First-principles data

With WC, we obtain for Ba2AlNbO6 (Fm-3m) a theoretical energy band gap of 3.06 eV. With HSE, we obtain for C14H24CoN2O15As4 (#15) (same cell size and shape as C14H24CoN2O15P4) (remark: doubtful: the run may have ended in a false, metastable or unconverged electronic or spin state) a net magnetic moment μ of 0.02 Bohr magnetons per atom. Calculations on VCrFe4Pt18 (#139) ((001) biaxial strain, ε = -2.4%) with r²SCAN (remark: not the ground state) yield a DOS near E_F (about ±0.4 eV) of 0.777 states/eV per atom, a spin polarization ratio near the Fermi energy of -2.55 %, a highest spin moment of any atom of 3.585 Bohr magnetons, a strain-induced change in total energy of 19.02 meV/atom and a mean in-plane stress (negative in compression) of -9.108 GPa. With GGA-PBEsol, we obtain for CaZn3Se3Te (#160) an effective mass of electrons of 0.12 mₑ. Calculations on In2Se3S2 (#8) with rev-vdW-DF2 (remark: doubtful) yield a m_h* (harmonic average over directions) of 0.366 mₑ. Calculations on Cs2CdPH (#11) with PET-OMat-S (machine-learned potential) yield a wavenumber of the lowest-lying optical phonon at the Brillouin zone centre (negative if imaginary) of 31.01 1/cm. With MACE-MPA-0+D3(BJ) (machine-learned potential), we obtain for YGaS3 (#62) a B_0 of 86 GPa. Calculations on AsSF (P21) with rVV10 yield an effective mass of electrons of 0.64 mₑ. With PET-MAD-S 1.6 (machine-learned potential), we obtain for MgTe (#216) an atomic volume of 33.7 Å³/atom. Measurements on MgTe (P63mc) find a volume of 32.42 Å³/atom (diffraction). Calculations on NaLiCuF6 (#163) with PBEsol+U yield a spin polarization ratio near the Fermi energy of 49.07 % and a highest spin moment of any atom of 0.702 Bohr magnetons. With GGA-PBEsol, we obtain for Nb3Zr2W3 (#71) an atomic volume of 17.6 Å³/atom. Calculations on InGa5P6 (#25) with HSE06@PBE yield a theoretical lowest direct bandgap of 2.209 eV. Calculations on CsMg2Cd2As3 (#47) with r²SCAN yield a length of lattice vector a of 4.473 angstrom, a cell parameter along the b axis of 4.504 angstrom, a unit cell dimension c of 10.91 angstrom, a volumetric mass density of 4.767 g/cm3 and a mean nearest-neighbour distance of 2.836 angstrom. Calculations on YRu (#221) (ε_[111] = -1.5%, uniaxial) with r²SCAN yield a length of lattice vector a of 3.388 angstrom, a volumetric mass density of 8.111 g/cm3, a mean nearest-neighbour distance of 2.894 angstrom, a d_min(Y–first shell) of 2.894 angstrom, a longest Y bond length in the first coordination shell of 2.948 angstrom and an average Poisson strain of 0.566 %. With revPBE0, we obtain for ScSb3Se4Te2 (#8) (-3% axial strain along [010] at fixed cross-section) a theoretical lowest direct bandgap of 1.811 eV. With PET-MAD-S 1.6+D3(BJ) (machine-learned potential), we obtain for K2AgF3 (#164) (remark: without LO-TO splitting) an ω_max(Γ) of 295 1/cm.